## Na2HCl, (11-20) film, approx. thickness: 7 Å, orientation: {110} (parent cubic basis)
PBEsol results
lattice constant a: 6.429 Å
lattice constant b: 6.452 Å
height between the outermost atoms: 6.239 Å

## TiSi2O6 (No. 21)
PBEsol results
lattice constant a: 5.155 Å
lattice constant b: 9.434 Å
lattice constant c: 5.826 Å
density: 2.344 g/cm³
mean distance to the nearest neighbour: 1.643 Å
mean distance from Si to its 4 nearest neighbours: 1.623 Å

## TiHfGe2Si2 (No. 22), Sc-for-Hf substitution, Sc doping level: 12.5%
r2SCAN results
lattice constant a: 5.018 Å
lattice constant b: 8.632 Å
lattice constant c: 8.825 Å
mean distance from the doped site to its 10 nearest neighbours: 2.793 Å
change in volume per atom: 0.153 %

## hexagonal close-packed zinc
PBEsol results
lattice constant a: 2.612 Å
lattice constant c: 4.797 Å
density: 7.661 g/cm³
mean distance to the nearest neighbour: 2.612 Å
shortest distance between two atoms: 2.612 Å
measured: a = 2.67, c = 4.95 Å (hcp, 298 K), density 7.133 g/cm³ (hexagonal, 293 K)

## NaLiV2O6 (C2/c)
PBEsol results
lattice constant a: 10.02 Å
lattice constant b: 10.06 Å
lattice constant c: 5.774 Å
density: 2.802 g/cm³
mean distance to the nearest neighbour: 1.779 Å
β of the conventional cell: 111.9 °
measured: a = 10.184, b = 9.067, c = 5.832 Å (X-ray diffraction, on the paper's own axes)

## silica (SiO2) (No. 1), P-for-O substitution (site 1 of 8), 1/16 substitution
PBE results
lattice constant a: 4.967 Å
lattice constant b: 7.158 Å
lattice constant c: 7.375 Å
mean distance from the doped site to its 2 nearest neighbours: 2.241 Å
change in volume per atom: 1.159 %

## spinel cadmium thioaluminate, As-for-S substitution, As doping level: 12.5%
PBEsol results
lattice constant a: 10.34 Å
mean distance from the doped site to its 4 nearest neighbours: 2.511 Å
change in volume per atom: 2.438 %

## YLuO3 (No. 156)
PBEsol results
lattice constant a: 3.583 Å
lattice constant c: 5.716 Å

## Ni2Co2Zr3Si5 (No. 25), Fe-for-Co substitution (next to 6 Si and 2 Zr), 1/4 substitution
PBE results
lattice constant a: 4.026 Å
lattice constant b: 4.061 Å
lattice constant c: 11.56 Å
mean distance from the doped site to its 8 nearest neighbours: 2.519 Å
change in volume per atom: 0.079 %

## AlYSi (No. 63)
r2SCAN results
lattice constant a: 3.983 Å
lattice constant b: 10.34 Å
lattice constant c: 5.706 Å
measured: a = 3.995, b = 10.298, c = 5.708 Å (diffraction, on the paper's own axes)

## Nb4AsP3 (No. 5), Si-for-P substitution (site 1 of 2), Si doping level: 16.7%
r2SCAN results
lattice constant a: 4.783 Å
lattice constant b: 11.50 Å
lattice constant c: 4.783 Å
mean distance from the doped site to its 6 nearest neighbours: 2.604 Å
change in volume per atom: 0.726 %

## CuAu-ordered Ga2AsSb (No. 115), ε_biaxial = +2.4%, strain plane (001)
PBEsol results
lattice constant a: 4.278 Å
lattice constant c: 5.737 Å

## Y2PF3 (No. 65)
r2SCAN results
lattice constant a: 7.935 Å
lattice constant b: 8.612 Å
lattice constant c: 4.194 Å

## Zr2TiHfO8 (No. 42), P-for-O substitution (4-fold site), 1/16 substitution
r2SCAN results
lattice constant a: 7.236 Å
lattice constant b: 7.480 Å
lattice constant c: 10.86 Å
mean distance from the doped site to its nearest neighbour: 2.374 Å
change in volume per atom: 9.099 %

## CsKBr2 (R-3m)
PBE results
lattice constant a: 4.971 Å
lattice constant c: 24.57 Å

## Ge2SSe3 (No. 5)
PBEsol results
lattice constant a: 8.118 Å
lattice constant b: 9.465 Å
lattice constant c: 8.117 Å

## InSbSTe2 (No. 160), P-for-Te substitution (6-fold site), 1/14 substitution
PBE+D3(BJ) results
lattice constant a: 4.196 Å
lattice constant c: 27.11 Å
mean distance from the doped site to its 6 nearest neighbours: 2.833 Å
change in volume per atom: -1.810 %

## Sr2HfRuO6 (I4/m)
PBEsol results
lattice constant a: 5.615 Å
lattice constant c: 8.040 Å

## Sn2Ge5Si5 (No. 6)
PBEsol results
lattice constant a: 7.001 Å
lattice constant b: 4.056 Å
lattice constant c: 9.923 Å

## TcReAg2O8 (No. 82)
r2SCAN results
lattice constant a: 5.329 Å
lattice constant c: 11.59 Å

## HfPt2Se3Te3 (P3m1), La substituting for Hf, 1 in 4
PBE+D3(BJ) results
lattice constant a: 3.886 Å
lattice constant c: 16.28 Å
mean distance from the doped site to its 6 nearest neighbours: 3.047 Å
change in volume per atom: 1.515 %

## NbMo3N4 (P-6m2), Zr substituting for Nb, 1 in 4
PBEsol results
lattice constant a: 2.866 Å
lattice constant c: 11.36 Å
mean distance from the doped site to its 6 nearest neighbours: 2.237 Å
change in volume per atom: 0.786 %

## PbSnSTe (No. 8)
PBE results
lattice constant a: 7.686 Å
lattice constant b: 4.368 Å
lattice constant c: 7.580 Å
density: 6.733 g/cm³
mean distance to the nearest neighbour: 2.928 Å
β of the conventional cell: 109.8 °

## TaPO5 (No. 15), As-for-P substitution, 1/4 substitution
r2SCAN results
lattice constant a: 7.516 Å
lattice constant b: 7.424 Å
lattice constant c: 7.446 Å
mean distance from the doped site to its 4 nearest neighbours: 1.682 Å
change in volume per atom: 1.833 %

## Ti2HfN3 (No. 139)
PBE results
lattice constant a: 3.089 Å
lattice constant c: 13.14 Å
density: 8.378 g/cm³
mean distance to the nearest neighbour: 2.107 Å
shortest distance between two atoms: 2.069 Å

## GaScYN3 (No. 156)
LDA results
lattice constant a: 3.207 Å
lattice constant c: 7.627 Å

## ZrPI (No. 156)
PBE+D3(BJ) results
lattice constant a: 3.825 Å
lattice constant c: 6.229 Å
density: 5.241 g/cm³
mean distance to the nearest neighbour: 2.693 Å
mean distance from Zr to its 3 nearest neighbours: 2.531 Å

## Pb2SSe (No. 99), Ag-for-Pb substitution (next to 2 S and 4 Se), 1/16 substitution
PBEsol results
lattice constant a: 4.209 Å
lattice constant c: 5.979 Å
mean distance from the doped site to its 6 nearest neighbours: 2.910 Å
change in volume per atom: -2.339 %

## Zr5HfN6 (No. 2), Ti-for-Zr substitution (site 2 of 3), 1/10 substitution
PBEsol results
lattice constant a: 3.196 Å
lattice constant b: 5.538 Å
lattice constant c: 8.452 Å
mean distance from the doped site to its 6 nearest neighbours: 2.223 Å
change in volume per atom: -1.540 %

## alpha-beryllium chloride, Te-for-Cl substitution, Te doping level: 5%
r2SCAN+D3(BJ) results
lattice constant a: 5.221 Å
lattice constant b: 9.895 Å
lattice constant c: 5.232 Å
mean distance from the doped site to its 2 nearest neighbours: 2.417 Å
change in volume per atom: 4.296 %

## ceria (CeO2) (Fm-3m)
PBE results
lattice constant a: 5.464 Å
density: 7.009 g/cm³
mean distance to the nearest neighbour: 2.366 Å
mean distance from Ce to its 8 nearest neighbours: 2.366 Å
measured: a = 5.411 Å (fluorite, powder, after six TPR/OSC redox cycles, XRD), density 7.13 g/cm³ (298 K)

## Au2Ti (No. 139), ε_biaxial = -0.8%, strain plane (001)
PBEsol results
lattice constant a: 3.386 Å
lattice constant c: 8.514 Å
measured: unstrained Au2Ti (I4/mmm): a = 3.419 Å